First-principles data

compound, symmetry, lab value, method, cell volume per atom [Å3/atom]
Ti2TaW3, P3m1, -, PET-OMAD-S (machine-learned potential), 16
Cs2ZrPAs, "Immm, #71", -, PBE, 42
CsK3Cl4, "Pm-3m, #221", -, PET-MAD-S 1.6 (machine-learned potential), 35
RuCoNi3Al5, Amm2, -, PBE, 12
Al3GaP4, "P-43m, #215", -, PBE, 21
HfMoN2, P-6m2, -, PET-OMAD-S (machine-learned potential), 11
MoRuNi, "C2/m, #12", -, MACE-MPA-0 (machine-learned potential), 13
Ti2Co2SbAs, "P-4m2, #115", -, PBEsol, 15
rock-salt ScN, Fm-3m, volume 10.94 Å³/atom (diffraction), PBE, 12
Cs2KTeH, P4/mmm, -, PBEsol, 36
B2PSb, "P3m1, #156", -, PBEsol, 15
SnGe2S6, "C2, #5", -, PBEsol, 24
CoRhAl, P3m1, -, PBEsol, 13
Li4In3GaSe8, R3m, -, PBE, 26
CaMoO4, "I41/amd, #141", CaMoO4 (I41/a): volume 12.98 Å³/atom (diffraction), MACE-MPA-0 (machine-learned potential), 16
Co3NiCu, "Imm2, #44", -, PBE, 11
Bi2VSbO8, "P-1, #2", -, PBE, 13
FePd, "P63/mmc, #194", -, PBEsol, 13
matlockite PbFCl, -, volume 20.40 Å³/atom (diffraction), PET-MAD-S 1.6 (machine-learned potential), 21
hexagonal diamond Si, -, "Si (Fd-3m): volume 20.02 Å³/atom (298 K, diffraction)", PBEsol, 20
AgCu4Al5, "Cm, #8", -, PET-OMat-S (machine-learned potential), 15
Na2Au, "I4/mcm, #140", volume 25.31 Å³/atom (diffraction), SevenNet-l3i5 (machine-learned potential), 26
Al3InP2AsSb, "Pmm2, #25", -, PBEsol, 24
zinc-blende ZnS, F-43m, volume 19.84 Å³/atom (diffraction), PBEsol, 19
Zr2SiGeO8, I-4, -, PET-OMat-S (machine-learned potential), 10
LuNi4As2, "P42/mnm, #136", -, SevenNet-0 (machine-learned potential), 14
hcp Sr, -, Sr (Fm-3m): volume 56.32 Å³/atom (diffraction), SevenNet-l3i5 (machine-learned potential), 55
rock salt LiCl, -, volume 17.00 Å³/atom (diffraction), PBEsol, 16
cuprite Cu2O, -, volume 12.96 Å³/atom (diffraction), PBEsol, 13
Ca6Ge2SO, "C2/m, #12", -, PBEsol, 24
C54 TiGe2, Fddd, volume 15.97 Å³/atom (diffraction), MACE-MPA-0 (machine-learned potential), 16
Sr6SnPbO2, "Fm-3m, #225", -, WC, 27